SnSc (Cmcm, orthorhombic) / DFT (LDA) / average volume per atom: 22.2 Å³ per atom
zinc tin diphosphide (R3m, rhombohedral) / DFT-HSE06 / average volume per atom: 22.8 Å³ per atom
CdPd2Zr (Fm-3m, cubic) / PET-OMAD-S (machine-learned potential) / average volume per atom: 17.1 Å³ per atom
CuRuHf2 (Fm-3m, cubic) / DFT-r2SCAN / average volume per atom: 16.9 Å³ per atom
alpha-zirconium monosilicide (Pnma, orthorhombic) / PET-OMAD-S (machine-learned potential) / average volume per atom: 17.3 Å³ per atom [measured: volume 17.41 Å³/atom (diffraction)]
ordered Ag2Te0.5Se0.5 (P4mm, tetragonal) / r2SCAN+D3(BJ) / average volume per atom: 24.9 Å³ per atom
Mg2AsN3 (Cmc21) / DFT-r2SCAN / average volume per atom: 12.0 Å³ per atom
PdSc3O (I4/mcm, tetragonal) / DFT-r2SCAN / average volume per atom: 16.4 Å³ per atom
BaSiCl5F (I4mm, tetragonal) / DFT-PBEsol / average volume per atom: 31.6 Å³ per atom
Sc2SeS2 (Fdd2, orthorhombic) / DFT-r2SCAN / average volume per atom: 22.3 Å³ per atom
In3Ga2P2Sb3 (R3m) / DFT-r2SCAN / average volume per atom: 28.9 Å³ per atom
Au2TaMg (Pmmm, orthorhombic) / DFT-HSE06 / average volume per atom: 17.4 Å³ per atom
CoFeSrSi2 (I-4m2, tetragonal), +1.5% biaxial strain in the (001) plane / PET-OMat-S (machine-learned potential) / average volume per atom: 17.2 Å³ per atom
Y2Cu2GeSn (P3m1, trigonal) / PET-OMAD-S (machine-learned potential) / average volume per atom: 19.5 Å³ per atom
PNS (I212121, orthorhombic) / DFT-r2SCAN / average volume per atom: 17.3 Å³ per atom
tetragonal KN3 (I4/mcm) / optPBE-vdW / average volume per atom: 16.7 Å³ per atom [measured: volume 16.62 Å³/atom (diffraction)]
V5Pd (Cmmm), at 4.5 GPa / MEAM (force field) (remark: doubtful: it relaxed to a cell whose proportions differ from the given one's by over 8%) / average volume per atom: 13.8 Å³ per atom
Ti4BN3 (R-3m, rhombohedral) / PET-OMAD-S (machine-learned potential) / average volume per atom: 9.7 Å³ per atom
Rb4HCl2Br (P2/m, monoclinic) / PBEsol+D3(BJ) / average volume per atom: 32.8 Å³ per atom
HfZrSnS6 (R3) / vdW-DF3-opt1 / average volume per atom: 22.5 Å³ per atom
SnLa2CaN (P4/mmm, tetragonal) / TM / average volume per atom: 25.2 Å³ per atom
ThSi2-type yttrium disilicide (I41/amd, tetragonal), +1% biaxial strain in the (001) plane / rev-vdW-DF2 / average volume per atom: 19.2 Å³ per atom [measured: unstrained YSi2 (P6/mmm): volume 17.71 Å³/atom (diffraction)]
Hf2ZnC (P63/mmc) / BEEF-vdW / average volume per atom: 16.6 Å³ per atom
Hg3Cd3Se2Te4 (Cm, monoclinic) / Stillinger-Weber (force field) / average volume per atom: 31.7 Å³ per atom
Al4AgZnAu4Sr2 (C2/m, monoclinic), at 0.5 GPa / PET-MAD-S 1.6 (machine-learned potential) / average volume per atom: 20.7 Å³ per atom
Y2SbTe (R-3m, rhombohedral) / DFT-PBEsol / average volume per atom: 28.4 Å³ per atom
TiW4C5 (Amm2, orthorhombic) / r2SCAN+SOC / average volume per atom: 10.5 Å³ per atom
TiSrBaS4 (P21/m, monoclinic) / DFT-r2SCAN / average volume per atom: 27.4 Å³ per atom
Cu4PdYb (F-43m, cubic) / r2SCAN+SOC / average volume per atom: 14.2 Å³ per atom
Al3AgNi2 (Cmmm, orthorhombic) / DFT-HSE06 / average volume per atom: 13.2 Å³ per atom
Al2ZnAgY (I4mm, tetragonal) / HSE12s / average volume per atom: 19.4 Å³ per atom
YLaSeP (R3m, rhombohedral) / DFT (LDA) / average volume per atom: 24.2 Å³ per atom